First-principles data

When a two-dimensional structure of Cl is calculated with HSE06, the computed band gap is 0.00 eV. We ran revPBE+D3(BJ) on AuIn intermetallic (P4/mmm, No. 123) (+3% uniaxial strain along [001], other dimensions held) and found that its computed band gap is 0.00 eV. When unstrained AuIn (phase not stated) is measured, the band gap is 0 eV (a metal, no gap). When ordered Si0.5Ge0.5 (R-3m, No. 166) (-0.5% biaxial strain in the (11-20) plane) is calculated with PBE, the computed band gap is 0.37 eV. In experiments on Si0.5Ge0.5 (alloy, amorphous), the optical gap is 1.45 eV (film, hydrogenated a-Si,Ge:H, about 50 at.% Ge, glow discharge, Tauc plot). We ran PBE on Ba2SnTiO6 (P4/mmm) and found that its computed band gap is 1.65 eV. When AsTaO4 (Cmmm, No. 65) is calculated with HSE06@PBE, the computed band gap is 1.85 eV. We ran PBEsol on HgGa2S4 (mercury gallium sulfide) (I-4, No. 82) (on the lattice of HgGa2Se4) and found that its computed band gap is 1.31 eV. In experiments on unstrained HgGa2S4 (I-4), the band gap is 2.79 eV (indirect). We ran PBE on a sheet of CdGeCl6 (on the lattice of CdSiCl6) and found that its computed band gap is 2.54 eV. When Fe2Co3PtNi6 intermetallic (Pm, No. 6) (+2% biaxial strain in the (010) plane) is calculated with r2SCAN, the computed band gap is 0.00 eV. When B11 CuTi (+2.25% biaxial strain in the (001) plane) is calculated with LAK, the computed band gap is 0.00 eV. When SnHfSiO6 (P2) (at 3 GPa) is calculated with LDA, the computed band gap is 3.41 eV. When Sc3Ga2AlN6 (scandium gallium aluminum nitride) (Cm, No. 8) (+0.8% biaxial strain in the (100) plane) is calculated with PBEsol0, the computed band gap is 4.13 eV. When D022-ordered Ni3Cr (at 6 GPa) is calculated with PBEsol, the computed band gap is 0.00 eV. When PtNi5 intermetallic (Cmmm, No. 65) (+2% uniaxial strain along [001]) is calculated with PBE, the computed band gap is 0.00 eV. When TlBiS2 (thallium bismuth sulfide) (R-3m, No. 166) is calculated with HSE06@PBE, the computed band gap is 0.89 eV. Experimentally, it has a band gap of 0.4 eV. When Pd2Ge (Pnma) is calculated with r2SCAN, the computed band gap is 0.00 eV. When Ti3TaSi3Ge (Pm, No. 6) (+3.6% shear strain between [100] and [010]) is calculated with LDA, the computed band gap is 0.00 eV. When AgLaNb2O7 (I-4m2) is calculated with B3LYP, the computed band gap is 2.73 eV. We ran revPBE on WMoN2 (P3m1) (at 2 GPa) and found that its computed band gap is 0.00 eV. When a sheet of HfZrO4 (+2% uniaxial strain in its plane, at right angles to a shortest lattice vector) is calculated with PBEsol, the computed band gap is 4.39 eV. When ordered Sn1.5Ge1.5N4 (R3, No. 146) is calculated with HSE06, the computed band gap is 1.66 eV. When 4H-SiC (started as P63mc (form 1)) is calculated with PBE, the computed band gap is 2.22 eV. Experimentally, it has a band gap of 3.26 eV (4H, 300 K). We ran vdW-DF-C09 on TaNb6C7 (tantalum niobium carbide) (R-3m, No. 166) and found that its computed band gap is 0.00 eV. We ran LDA on ZrVS4 (P-6m2) (+1% biaxial strain in the (0001) plane, other dimensions held) and found that its computed band gap is 0.00 eV. When Li2CdMn3O8 (R-3m) is calculated with HSE03, the computed band gap is 2.69 eV. When InF3 (indium fluoride) (Fm-3m, No. 225) is calculated with LDA, the computed band gap is 0.44 eV. Experimentally, InF3 (R-3c) has a band gap of 8.2 eV. When MgLa2Ni2 intermetallic (P4/mbm, No. 127) (+1% biaxial strain in the (001) plane) is calculated with PBE, the computed band gap is 0.00 eV. When MgO (magnesium oxide) (Fm-3m, No. 225) (at 3 GPa) is calculated with r2SCAN, the computed band gap is 5.90 eV. In the lab, MgO (Fm-3m) at ambient pressure shows a band gap of 7.7 eV (direct, optical). We ran PBE on cubic GaP and found that its computed band gap is 1.58 eV. When it is measured, the band gap is 2.3 eV (zincblende, 300 K). We ran HSE06@PBE on ordered Mg0.25Zn0.75O (P3m1, No. 156) and found that its computed band gap is 2.99 eV. As measured, Mg0.25Zn0.75O (alloy, wurtzite, P63mc) has a band gap of 3.8 eV (film, 300 K, optical absorption). When ordered MgS0.5Se0.25Te0.25 (P3m1, No. 156) is calculated with HSE06, the computed band gap is 2.27 eV. We ran GW (G0W0@PBE) on ordered Ti0.5Hf0.5O2 (Pnc2, No. 30) and found that its computed band gap is 4.97 eV. In the lab, Ti0.5Hf0.5O2 (orthorhombic, Pbcn) shows an optical gap of 3.42 eV (film, as deposited, indirect allowed transition, XPS Hf:Ti 0.48:0.52, optical absorption). We ran PBEsol+D3(BJ) on InGa2As3 (indium gallium arsenide) (P3m1, No. 156) and found that its computed band gap is 0.00 eV.